{"formula": "graphite (C)", "sg": "P63/mmc", "case": "sheet, 2 layers", "xc": "r²SCAN+rVV10", "remark": "doubtful", "electron work function [eV]": 4.32, "experiment": "C (graphene, P63/mmc): work function = 4.5 eV (monolayer, UPS)"}